{"compound": "monoclinic Pd5AuAg2", "space_group": "P2/m", "method": "DFT-PBEsol", "remark": "without LO-TO splitting", "highest phonon wavenumber at q = 0 (without LO–TO splitting) [1/cm]": 217}
{"compound": "marcasite-type FeSe2", "space_group": "Pnnm", "system": "pressurized to 8 GPa", "method": "DFT-PBEsol", "atomic volume [Å³ per atom]": 15.1, "experiment": "FeSe2 (Pnnm) at ambient pressure: volume = 16.58 Å³/atom (diffraction)"}
{"compound": "monoclinic HfNb4", "space_group": "C2/m", "method": "DFT-HSE06", "atomic volume [Å³ per atom]": 18.7}
{"compound": "tetragonal RuCo3Al4", "space_group": "P4/mmm", "method": "HISS", "density of states N(E) averaged over approximately EF ± 0.2 eV [states/eV per atom]": 0.145}
{"compound": "monoclinic In2Ga4SbP5", "space_group": "Cm", "method": "PET-OMAD-S (machine-learned potential)", "atomic volume [Å³ per atom]": 22.9}
{"compound": "ScZrTi2P2", "space_group": "I4mm", "method": "DFT-HSE06", "atomic volume [Å³ per atom]": 16.4}
{"compound": "orthorhombic Sn7C", "space_group": "Amm2", "method": "DFT-HSE06", "density of states N(E) averaged over approximately EF ± 0.2 eV [states/eV per atom]": 0.223}
{"compound": "Ga4Al2PSb5", "space_group": "P3m1", "method": "DFT-r2SCAN", "formation energy per atom [eV atom⁻¹]": -0.26}